First-principles data

We ran DFT-PBE on Cl₄CuV (I4̄, #82) and found that its volume is 29.2 Å³/atom.
When MnNaS₂ (C2/m, #12) is calculated with DFT-r2SCAN, the volume is 18.7 Å³/atom.
When Cs₃Pb₁₀Pd₂ (Amm2, #38) is calculated with r2SCAN+rVV10, the volume is 43.9 Å³/atom.
When KCuO (I4/mmm) is calculated with DFT-HSE06, the volume is 20.1 Å³/atom. In the lab, KCuO (I4/mmm) shows a volume of 19.82 Å³/atom (diffraction).